Within r2SCAN, Pt₃Zn₂ [P4/mmm] is found to have a volume of 14.4 Å^3/atom. Ni₈SiGe₇ [R3] was studied in LDA (remark: doubtful: it includes the strain energy of another functional's geometry), where its enthalpy of formation equals -0.22 eV/atom. Neutral Cd on the Zn site (site 1 of 2) in CdHgZnS₃ [Pmm2] (supercell size: 24 atoms, reference: pure elements) was studied in r2SCAN, where its E_form equals 0.39 eV. FeSi4P4 [P1] was studied in r2SCAN, where its theoretical largest gap near E_F equals 1.290 eV and its theoretical energy gap between occupied and unoccupied states equals 1.290 eV. In the lab, it shows a band gap of 1.18 eV (powder, diffuse reflectance). A (010) slab of Sc₆ZnSe₅ [C2/m] (t_film = 11.4 Å) was studied in HSE06, where its theoretical VBM–CBM gap equals 0.00 eV. A neutral Ga vacancy (next to 2 P and 2 Sb) in Ga₈P₅Sb₃ [R3] (32 atoms per supercell) was studied in r2SCAN, where its mean outward NN displacement Δr around the defect equals -0.109 Å and its greatest distance moved by any host atom equals 0.403 Å. Sr₅Zn₂ [C2/c] was studied in r2SCAN, where its separation of the closest pair of atoms equals 3.256 Å. KInO₂ [P6₃/mmc] was studied in HISS, where its theoretical VBM–CBM gap equals 4.62 eV. Within HISS, MoGaO₃ [C2/c] (remark: not the ground state) is found to have a theoretical VBM–CBM gap of 2.92 eV. Within LAK, BaPbNb₂O₆ [P4/mmm] is found to have a theoretical VBM–CBM gap of 0.00 eV. Within r2SCAN, a (001) slab of InP (indium phosphide) [P4₂/mnm] (t_film = 14.6 Å) is found to have a theoretical min. direct gap of 1.099 eV. In the lab, InP (F-43m) shows a band gap of 1.3 eV (p-type). Pb replacing Ag (13-fold site) in Ag₂Sn [P-62m] (1 out of 18) was studied in r2SCAN+SOC, where its mean density of states in a window of roughly ±0.4 eV centred on E_F equals 0.311 states/eV per atom.